First-principles data

compound & symmetry & case & experimental value & theory & remark & cell volume per atom [Å³/atom] \\
\hline
AsHgSbSr2 & Cmc21 & - & - & PBEsol & - & 30 \\
Cu2GeO4 & C2/c & -0.5% biaxial strain in the (110) plane & - & MACE-MPA-0 (machine-learned potential) & doubtful: it relaxed to a cell whose proportions differ from the given one's by over 8% & 12 \\
La4OSn2 & I4/mmm & - & - & MACE-MPA-0 (machine-learned potential) & - & 30 \\
P3S2Se4Zr6 & C2/m & - & - & r²SCAN+D3(BJ) & - & 22 \\
BaSr5Au4Zn4As8 & C2/m & at 0.5 GPa & - & r2SCAN & - & 24 \\
Li2MoO4 & Fd-3m & - & Li2MoO4 (R-3): volume = 13.49 Å³/atom (150 K, diffraction) & B3PW91 & - & 11 \\
CoNi3Ti4 & Cm & - & - & r2SCAN & - & 13 \\
Te4TiZr & P2/m & - & - & r²SCAN+D3(BJ) & - & 29 \\
AsCoPd & Pnma & - & - & PBEsol & - & 13 \\
LiNaS2Zn & P3m1 & +1.5% biaxial strain in the (0001) plane & - & BLYP+D3 & - & 19 \\
Cs3Rb2CuBiSb & R3m & - & - & BEEF-vdW & - & 47 \\
Ag5Ba & P6/mmm & - & volume = 22.42 Å³/atom (diffraction) & PBEsol & - & 22 \\
MgRh4TiZn2 & P4/mmm & P4/mmm order with 100% unlike pairs & - & r2SCAN & - & 14 \\
Co4Rh & I4/m & - & - & optPBE-vdW & - & 12 \\
HgMn2STe4Zn2 & P1 & - & - & r2SCAN & - & 29 \\
NbRu4Al3 & Cmmm & - & - & r2SCAN & - & 14 \\
β-BW & - & -1.6% uniaxial strain along [010] & unstrained BW (I41/amd): volume = 10.27 Å³/atom (diffraction) & HSE06 & - & 10 \\
Co2GePdSi2 & P4/mmm & - & - & MS-PBEl & - & 12 \\
Ag2InNi3 & C2 & at 20 GPa & - & CHGNet 0.3.0 (machine-learned potential) & - & 13 \\
Cu6InGe & P4/mmm & - & - & HISS & - & 13 \\
Fe3Ir2Ni6Pd & Pmm2 & +1.2% biaxial strain in the (001) plane & - & PBEsol & - & 12 \\
Au3Ni8Pd & P-6m2 & - & - & r2SCAN & - & 13 \\
Ga5Ni2Sr & Immm & - & - & PBEsol & - & 17 \\
Cd3SeTe3Zn & Amm2 & - & - & PBEsol & - & 31 \\